* NbS₆Se₂W₃ in P3m1: PBE+D3(BJ) formation enthalpy -0.9 eV atom⁻¹
* samarium iron cobalt germanide (SmFe₄Co₅Ge₄) in I4/mcm: GGA-PBE formation enthalpy -0.3 eV atom⁻¹
* CGe₂K₂S in P3m1: SevenNet-l3i5 (machine-learned potential) formation enthalpy 0.0 eV atom⁻¹
* ordered Cd₀.₈Hg₀.₂Se in I4̄m2: r²SCAN formation enthalpy -0.6 eV atom⁻¹
* GaIMnSe₂ in P2/m: MACE-MPA-0 (machine-learned potential) (remark: not the ground state) formation enthalpy -0.3 eV atom⁻¹
* HfTi3 in Pmmm: GGA-PBE formation enthalpy 0.1 eV atom⁻¹
* Ni₂InBi intermetallic in P4mm: GGA-PBE formation enthalpy 0.2 eV atom⁻¹
* bismuth aluminum gallium oxide (Bi₂AlGaO₆) in R3: GGA-PBEsol formation enthalpy -1.9 eV atom⁻¹
* 312 MAX phase C₂SnTi₃: GGA-PBEsol formation enthalpy -0.9 eV atom⁻¹
* Ga₃InSe₃Te in P3m1: MACE-MPA-0+D3(BJ) (machine-learned potential) formation enthalpy -0.5 eV atom⁻¹
* Cd2HfO4 in Pbam: SevenNet-l3i5 (machine-learned potential) formation enthalpy -2.1 eV atom⁻¹
* ordered Ge₀.₂₅Si₀.₇₅C in Cm: PET-OMAD-S (machine-learned potential) formation enthalpy 0.6 eV atom⁻¹
* sodium lanthanum zirconium oxide (NaLaZr₂O₆) in Amm2: SevenNet-0 (machine-learned potential) formation enthalpy -3.1 eV atom⁻¹
* zirconium tungsten nitride (ZrWN₂) in P6̄m2: GGA-PBE (remark: doubtful: it includes the strain energy of another functional's geometry) formation enthalpy -0.7 eV atom⁻¹
* Ga₂NP in P3m1: r²SCAN+D3(BJ) formation enthalpy 0.0 eV atom⁻¹
* lithium sulfide (Li₂S₃) in Cmc2₁: r²SCAN+D3(BJ) (remark: doubtful: it includes the strain energy of another functional's geometry) formation enthalpy -0.9 eV atom⁻¹
* Gd3Al5SnO14 in P321: PBE+U formation enthalpy -3.4 eV atom⁻¹
* beta-N₄Si₃ in P6₃/m, starting from the P63 structure: SCAN (remark: doubtful: it includes the strain energy of another functional's geometry) formation enthalpy -1.2 eV atom⁻¹ [experimental value: formation enthalpy -828 kJ/mol (powder, 298.15 K, fluorine combustion calorimetry)]
* indium gallium aluminum nitride (InGaAl₂N₄) in Pm: PET-MAD-S 1.6 (machine-learned potential) formation enthalpy -1.0 eV atom⁻¹
* Mg3Zn4O7 in R3m, R3m order with 14% unlike pairs: SevenNet-l3i5 (machine-learned potential) formation enthalpy -1.9 eV atom⁻¹
* ordered In₀.₅Ga₀.₅Bi in P4̄m2: TPSS (remark: doubtful: it includes the strain energy of another functional's geometry) formation enthalpy 0.0 eV atom⁻¹
* Al₂BrP in R3m: PBEsol+D3 formation enthalpy -0.3 eV atom⁻¹
* Lu₄NiCd intermetallic in F4̄3m: GGA-PBEsol formation enthalpy -0.3 eV atom⁻¹
* tungsten sulfide (WS₃) in Cmce: GGA-PBEsol formation enthalpy -0.3 eV atom⁻¹
* scandium indium gallium sulfide (Sc₂InGaS₆) in P6̄m2: MACE-MPA-0 (machine-learned potential) formation enthalpy -1.1 eV atom⁻¹
* Pt2Pd2GeSi3 in Pm: LAK (remark: doubtful: it includes the strain energy of another functional's geometry) formation enthalpy -0.4 eV atom⁻¹
* ordered W₀.₂₅Mo₀.₇₅N in P3m1, P3m1 ordered phase, 12% dissimilar pairs: GGA-PBEsol (remark: doubtful: it includes the strain energy of another functional's geometry) formation enthalpy -0.6 eV atom⁻¹
* MoS₂Se₂Sn in P3m1: DFT-LDA (remark: doubtful: it includes the strain energy of another functional's geometry) formation enthalpy -0.5 eV atom⁻¹
* magnesium zirconium oxide (MgZrO₃) in P4mm: MACE-MPA-0+D3(BJ) (machine-learned potential) formation enthalpy -2.9 eV atom⁻¹
* Br₂F₂PbSn in P4mm: GGA-PBEsol (remark: doubtful: it includes the strain energy of another functional's geometry) formation enthalpy -1.6 eV atom⁻¹
* Ba₂Cl₄I₂Mg in I4/mmm: DFT-LDA (remark: doubtful: it includes the strain energy of another functional's geometry) formation enthalpy -2.2 eV atom⁻¹
* B₅N₆Sb in P6̄m2: PET-OMat-S (machine-learned potential) (remark: doubtful: it includes the strain energy of another functional's geometry) formation enthalpy 0.7 eV atom⁻¹